Calculated properties

Ge2Bi2Te5 (Cm), +2.25% uniaxial strain along [100]
functional: PET-MAD-S 1.6 (machine-learned potential)
volume per atom: 33.8 A^3/atom

ordered In0.25Ga0.75P (P3m1, No. 156)
functional: PET-OMat-S (machine-learned potential)
volume per atom: 22.2 A^3/atom

La5ScO9 (R3, No. 146)
functional: GGA-PBE
volume per atom: 16.2 A^3/atom

tetragonal BaTiO3 (P4mm)
functional: GGA-PBE
volume per atom: 13.5 A^3/atom
observed: volume 12.81 Å³/atom (298 K, diffraction)

V2InC (P63/mmc)
functional: GGA-PBEsol
volume per atom: 13.0 A^3/atom

rock-salt ScN (Fm-3m)
functional: LDA
volume per atom: 10.8 A^3/atom
observed: volume 10.94 Å³/atom (diffraction)

TaW3 (Fm-3m)
functional: GGA-PBE
volume per atom: 16.6 A^3/atom

rock salt BaTe, uniaxial [001] strain of +3.6%
functional: LDA
volume per atom: 41.8 A^3/atom
observed: unstrained BaTe (Fm-3m): volume 42.62 Å³/atom (diffraction)